[r2SCAN+rVV10] Nb2WMoS8 (Cm): calculated band gap = 0.00 eV
[PBE+D3(BJ)] hexagonal S2 Sn1 (P6_3/mmc): calculated band gap = 0.00 eV; vs expt.: S2 Sn1 (P-3m1): band gap 2.31 eV
[HSE06@PBE] rhombohedral Ga1 In1 O3 (R3c), (0001) biaxial strain, ε = +1.5%: calculated band gap = 2.75 eV; vs expt.: unstrained Ga1 In1 O3 (β-Ga2O3 type, C2/m): band gap 3.3 eV (approximate)
[GW (G₀W₀@PBE)] trigonal F3 Lu1 (P-3m1), 8 GPa (remark: doubtful): calculated band gap = 7.25 eV
[HSE03] PbSnO3 (Pm-3m), on the lattice of PbTiO3: calculated band gap = 3.90 eV; vs expt.: unstrained PbSnO3 (Fd-3m): band gap 2.8 eV (powder, UV-vis diffuse reflectance)
[HSE06@PBE] GeHfO4 (P21): calculated band gap = 6.19 eV
[HSE06] Sc2YAlO6 (P-6m2): calculated band gap = 5.11 eV
[PBE+D3(BJ)] β-Ge3N4 (P6_3/m), (0001) biaxial strain, ε = -1.5%: calculated band gap = 2.42 eV
[LAK] SrIn2Al2 (Imm2): calculated band gap = 0.00 eV
[PBE+D3(BJ)] rhombohedral Al4C3 (R-3m): calculated band gap = 1.35 eV; vs expt.: band gap 2.0 eV (approximate value)
[GW (G₀W₀@PBE)] stishovite (SiO2) (P4_2/mnm), 12 GPa: calculated band gap = 8.51 eV; vs expt.: SiO2 (P42/mnm) at ambient pressure: optical gap 8.75 eV (single crystal, 290 K, optical absorption threshold)
[PBEsol] monoclinic Au3 Cl6 Li2 (C2/m): calculated band gap = 0.00 eV
[LDA] monoclinic Hf1 N2 O1 Zr1 (Cm), (010) biaxial strain, ε = +3%: calculated band gap = 1.65 eV
[HSE06@PBE] trigonal Al1 In1 N2 (P3m1), in the GaAlN2 lattice: calculated band gap = 1.92 eV; vs expt.: Al0.5In0.5N (alloy, wurtzite, P63mc): optical gap 2.56 eV (film, sputtered on sapphire, degenerate n-type 10^20-10^21 cm-3, Burstein-Moss shifted)
[AM05] rhombohedral Ge2 Si1 Sn1 (R-3m), (0001) biaxial strain, ε = +0.75%: calculated band gap = 0.00 eV
[HSE06@PBE] monoclinic Mg1 N8 Si2 Sn2 Zn3 (C2): calculated band gap = 2.67 eV